Computed values

## GaNbO4(100) surface in #12, slab thickness = 17.9 Å
RPBE results
remark: doubtful: it includes the strain energy of another functional's geometry
surface energy: 0.95 J/m2

## BaIn4Si3 in #123, neutral indium-on-silicon antisite (8-fold site), supercell of 32 atoms
DFT-LDA results
electronic DOS in a window of about ±0.4 eV centered on the Fermi energy: 0.469 states/eV per atom

## MgO
mBJ results
theoretical largest spacing between adjacent energy levels near the Fermi level: 6.783 eV
theoretical HOMO-LUMO energy gap ΔEHL: 6.783 eV
measured: band gap 7.6 eV

## Hg3In(100) surface in #59, slab thickness = 8.5 Å
DFT (PBEsol) results
theoretical energy gap: 0.00 eV

## delafossite PtCoO2
SevenNet-0 (machine-learned potential) results
average volume per atom: 10.6 Å³ per atom

## TaNbC2(010) surface in #12, slab thickness = 4.7 Å
DFT (PBE) results
work function: 4.08 eV

## Ta3Al5 in #123
rSCAN results
electronic DOS in a window of about ±0.4 eV centered on the Fermi energy: 0.391 states/eV per atom

## Ge11Si in #1, antimony substituting for germanium (site 3 of 11), site fraction 1/22
PET-MAD-S 1.6 (machine-learned potential) results
substitution energy: 0.71 eV

## quasi-skutterudite Ca3Rh4Sn13, lead substituting for tin (12-fold site), site fraction 1/26
DFT-LDA results
substitution energy: 0.07 eV

## SnO2(010) surface in #61, slab thickness = 9.7 Å
DFT (r2SCAN) results
IP: 8.51 eV
measured: SnO2 (rutile, P42/mnm): ionisation energy 8.5 eV

## MnNiAlSi in #216
DFT (r2SCAN) results
remark: doubtful: it includes the strain energy of another functional's geometry
formation energy per atom: -0.31 eV atom⁻¹

## wurtzite CdTe(11-20) surface in #186, slab thickness = 7.0 Å
PET-OMat-S+D3(BJ) (machine-learned potential) results
surface energy: 0.34 J/m2